Simulation summary

compound & experiment & method & remark & E_f [eV per atom] \\
\hline
anosovite-type Ta₃N₅ & formation enthalpy = -849.8 kJ/mol, or -1.101 eV/atom (powder, high-temperature oxide melt drop solution calorimetry) & BLYP & doubtful: it includes the strain energy of another functional's geometry & -1.1 \\